When NaScOsH₆ (F4̄3m) (in the unit cell of NaLaOsH₆) is calculated with DFT-r2SCAN (remark: without LO-TO splitting), the highest-frequency Γ mode without LO–TO splitting is 1949 cm⁻¹.
We ran DFT-r2SCAN on cadmium diarsenide (I4₁22) (-2.4% strain applied along the [110] axis) (remark: without LO-TO splitting) and found that its highest-frequency Γ mode without LO–TO splitting is 258 cm⁻¹.
When VW₂ (I4/mmm) ([001]–[110] shear strain: +1.5%) is calculated with DFT-PBEsol (remark: without LO-TO splitting), the highest-frequency Γ mode without LO–TO splitting is 309 cm⁻¹.
We ran SevenNet-0 (machine-learned potential) on Hf₂TiNbN (P4/mmm) (remark: without LO-TO splitting) and found that its highest-frequency Γ mode without LO–TO splitting is 410 cm⁻¹.
When Ga₅N₂As₂Sb (R3m) (biaxial ε_∥ = +1%, (0001) plane) is calculated with SevenNet-0 (machine-learned potential) (remark: without LO-TO splitting), the highest-frequency Γ mode without LO–TO splitting is 511 cm⁻¹.
We ran PET-OMAD-S (machine-learned potential) on CaMgTe₂ (R3̄m) (remark: without LO-TO splitting) and found that its highest-frequency Γ mode without LO–TO splitting is 250 cm⁻¹.
When Y₂ZrN₃ (I4/mmm) is calculated with HISS (remark: without LO-TO splitting), the highest-frequency Γ mode without LO–TO splitting is 577 cm⁻¹.
We ran DFT-HSE06 on BN (F-43m) (remark: without LO-TO splitting) and found that its highest-frequency Γ mode without LO–TO splitting is 1082 cm⁻¹. Measurements on BN (F-43m) find a highest zone-centre phonon of 1055 cm⁻¹ (zinc blende, UV Raman).
When diindium pentatelluride(I) is calculated with PET-OMat-S+D3(BJ) (machine-learned potential) (remark: without LO-TO splitting), the highest-frequency Γ mode without LO–TO splitting is 195 cm⁻¹.
We ran DFT-r2SCAN on Sn₂Si₂CGe₃ (Pmm2) (remark: without LO-TO splitting) and found that its highest-frequency Γ mode without LO–TO splitting is 494 cm⁻¹.
When MgAg₂SnSe₄ (I4̄2m) is calculated with DFT-PBEsol (remark: without LO-TO splitting), the highest-frequency Γ mode without LO–TO splitting is 274 cm⁻¹.
We ran DFT-r2SCAN on TiZn₂Si (P4/mmm) (+2% biaxial strain in (001), no Poisson relaxation) (remark: without LO-TO splitting) and found that its highest-frequency Γ mode without LO–TO splitting is 304 cm⁻¹.